In experiments on Ga0.5Al0.5N (alloy, P63mc), the electron mobility is 33.6 cm²/(V s) (film, doped, 1.4e+18 carriers per cm³, 295 K, Hall mobility, van der Pauw Hall effect). With PBEsol on HSE06 bands + SOC, we obtain for ordered Ga₀.₅Al₀.₅N [P4/mmm, tetragonal] (+0.75% axial strain in the [110] direction) an electron mobility at 300 K (mean over directions) of 958.0 cm²/(V s), an electron mobility at 300 K (along the stress) of 846.2 cm²/(V s) and an electron mobility at 300 K (across the stress, on average) of 1014 cm²/(V s). Calculations on Sc2AlN3 [P-3m1] with PBEsol on HSE06 bands + SOC yield an electron mobility at 300 K (mean over directions) of 584.9 cm²/(V s), an electron mobility at 300 K (in the basal plane) of 589.8 cm²/(V s), an electron mobility at 300 K (along c) of 575.0 cm²/(V s), a hole mobility at 300 K (mean over directions) of 385.1 cm²/(V s), a hole mobility at 300 K (in the basal plane) of 251.8 cm²/(V s) and a hole mobility at 300 K (along c) of 651.6 cm²/(V s). With PBEsol on HSE06 bands + SOC, we obtain for Al1 Ba1 Ge1 H1 [P3m1, trigonal] an electron mobility at 300 K (mean over directions) of 129.7 cm²/(V s), an electron mobility at 300 K (in the basal plane) of 171.4 cm²/(V s), an electron mobility at 300 K (along c) of 46.34 cm²/(V s), a hole mobility at 300 K (mean over directions) of 160.6 cm²/(V s), a hole mobility at 300 K (in the basal plane) of 199.5 cm²/(V s) and a hole mobility at 300 K (along c) of 82.59 cm²/(V s). Experiment gives ZnSe (F-43m) a hole mobility of 28 cm²/(V s) (300 K, undoped). Experiment gives unstrained ZnSe (F-43m) an electron mobility of 0.053 m²/(V s) (300 K). Calculations on zinc-blende ZnSe [F-43m, cubic] (+1% (111) biaxial strain) with PBEsol on HSE06 bands + SOC yield an electron mobility at 300 K (mean over directions) of 768.1 cm²/(V s), an electron mobility at 300 K (in the strained plane, on average) of 774.5 cm²/(V s), an electron mobility at 300 K (normal to the strained plane) of 755.5 cm²/(V s), a hole mobility at 300 K (mean over directions) of 87.38 cm²/(V s), a hole mobility at 300 K (in the strained plane, on average) of 57.05 cm²/(V s) and a hole mobility at 300 K (normal to the strained plane) of 148.0 cm²/(V s). In experiments on ZnS (phase not stated), the electron mobility is 180 cm²/(V s) (298 K), the hole mobility is 10 cm²/(V s) (300 K, high purity) and the hole mobility is 10 cm²/(V s) (300 K, high-purity). In experiments on ZnS (wurtzite, P63mc), the electron mobility is 165 cm²/(V s) (along c, drift mobility). In experiments on ZnS (α, wurtzite, P63mc), the electron mobility is 165 cm²/(V s) (in the basal plane). Calculations on wurtzite zinc sulphide with PBEsol on HSE06 bands + SOC yield an electron mobility at 300 K (mean over directions) of 453.7 cm²/(V s), an electron mobility at 300 K (in the basal plane) of 446.4 cm²/(V s), an electron mobility at 300 K (along c) of 468.3 cm²/(V s), a hole mobility at 300 K (mean over directions) of 41.02 cm²/(V s), a hole mobility at 300 K (in the basal plane) of 46.03 cm²/(V s) and a hole mobility at 300 K (along c) of 30.99 cm²/(V s). Calculations on ScInGaN3 [P3m1] with PBEsol on HSE06 bands + SOC yield an electron mobility at 300 K (mean over directions) of 270.7 cm²/(V s), an electron mobility at 300 K (in the basal plane) of 259.6 cm²/(V s), an electron mobility at 300 K (along c) of 293.0 cm²/(V s), a hole mobility at 300 K (mean over directions) of 80.95 cm²/(V s), a hole mobility at 300 K (in the basal plane) of 69.37 cm²/(V s) and a hole mobility at 300 K (along c) of 104.1 cm²/(V s). With PBEsol on HSE06 bands + SOC, we obtain for zinc-blende beryllium selenide [F-43m, cubic] (+2.4% axial strain in the [110] direction) an electron mobility at 300 K (mean over directions) of 569.2 cm²/(V s), an electron mobility at 300 K (along the stress) of 774.8 cm²/(V s), an electron mobility at 300 K (across the stress, on average) of 466.4 cm²/(V s), a hole mobility at 300 K (mean over directions) of 346.6 cm²/(V s), a hole mobility at 300 K (along the stress) of 203.2 cm²/(V s) and a hole mobility at 300 K (across the stress, on average) of 418.3 cm²/(V s). Calculations on alpha-alane (AlH₃) (external pressure of 15 GPa) with PBEsol on HSE06 bands + SOC yield an electron mobility at 300 K (mean over directions) of 399.1 cm²/(V s), an electron mobility at 300 K (in the basal plane) of 196.1 cm²/(V s), an electron mobility at 300 K (along c) of 805.1 cm²/(V s), a hole mobility at 300 K (mean over directions) of 192.5 cm²/(V s), a hole mobility at 300 K (in the basal plane) of 197.4 cm²/(V s) and a hole mobility at 300 K (along c) of 182.7 cm²/(V s). With PBEsol on HSE06 bands + SOC, we obtain for rock-salt strontium selenide [Fm-3m, cubic] (-0.75% axial strain in the [001] direction) an electron mobility at 300 K (mean over directions) of 54.59 cm²/(V s), an electron mobility at 300 K (along the stress) of 53.29 cm²/(V s) and an electron mobility at 300 K (across the stress, on average) of 55.23 cm²/(V s). With PBEsol on HSE06 bands + SOC, we obtain for B1 magnesium sulphide (+1% axial strain in the [001] direction) an electron mobility at 300 K (mean over directions) of 136.8 cm²/(V s), an electron mobility at 300 K (along the stress) of 146.2 cm²/(V s) and an electron mobility at 300 K (across the stress, on average) of 132.1 cm²/(V s). Calculations on Hf1 O4 Sn1 [Cmmm, orthorhombic] with PBEsol on HSE06 bands + SOC yield an electron mobility at 300 K (mean over directions) of 172.4 cm²/(V s). Calculations on O3-NaRhO2 [R-3m] (+2% biaxial strain in the (11-20) plane) with PBEsol on HSE06 bands + SOC yield an electron mobility at 300 K (mean over directions) of 41.88 cm²/(V s), an electron mobility at 300 K (in the strained plane, on average) of 45.25 cm²/(V s) and an electron mobility at 300 K (normal to the strained plane) of 35.13 cm²/(V s). With PBEsol on HSE06 bands + SOC, we obtain for H1 Se1 Y1 [P-6m2, hexagonal] (+0.8% axial strain in the [11-20] direction) an electron mobility at 300 K (mean over directions) of 374.1 cm²/(V s), an electron mobility at 300 K (along the stress) of 456.2 cm²/(V s), an electron mobility at 300 K (across the stress, on average) of 333.0 cm²/(V s), a hole mobility at 300 K (mean over directions) of 428.1 cm²/(V s), a hole mobility at 300 K (along the stress) of 557.4 cm²/(V s) and a hole mobility at 300 K (across the stress, on average) of 363.4 cm²/(V s). Measurements on unstrained AlAs (F-43m) find an electron mobility of 294 cm²/(V s) (300 K, Hall mobility, relatively pure samples). Measurements on unstrained AlAs (zincblende, F-43m) find a hole mobility of 0.02 m²/(V s) (298 K). With PBEsol on HSE06 bands + SOC, we obtain for zinc-blende AlAs [F-43m] (+0.75% uniaxial strain along [111]) an electron mobility at 300 K (mean over directions) of 443.1 cm²/(V s), an electron mobility at 300 K (along the stress) of 473.4 cm²/(V s), an electron mobility at 300 K (across the stress, on average) of 428.0 cm²/(V s), a hole mobility at 300 K (mean over directions) of 223.4 cm²/(V s), a hole mobility at 300 K (along the stress) of 107.4 cm²/(V s) and a hole mobility at 300 K (across the stress, on average) of 281.4 cm²/(V s). Experiment gives SnO2 (P42/mnm) an electron mobility of 260 cm²/(V s) (approximate). Experiment gives SnO2 (phase not stated) an electron mobility of 240 cm²/(V s) (single crystal, Hall mobility, highest value, PVT-grown, annealing study). Experiment gives SnO2 (rutile, P42/mnm) an electron mobility of 250 cm²/(V s). Calculations on stannic oxide [P-3m1, trigonal] with PBEsol on HSE06 bands + SOC yield an electron mobility at 300 K (mean over directions) of 325.9 cm²/(V s), an electron mobility at 300 K (in the basal plane) of 369.4 cm²/(V s) and an electron mobility at 300 K (along c) of 238.8 cm²/(V s). With PBEsol on HSE06 bands + SOC, we obtain for Be1 S2 Zn1 [P-4m2, tetragonal] (+0.5% axial strain in the [100] direction) an electron mobility at 300 K (mean over directions) of 140.3 cm²/(V s), an electron mobility at 300 K (along the stress) of 113.6 cm²/(V s), an electron mobility at 300 K (across the stress, on average) of 153.7 cm²/(V s), a hole mobility at 300 K (mean over directions) of 90.89 cm²/(V s), a hole mobility at 300 K (along the stress) of 46.46 cm²/(V s) and a hole mobility at 300 K (across the stress, on average) of 113.1 cm²/(V s).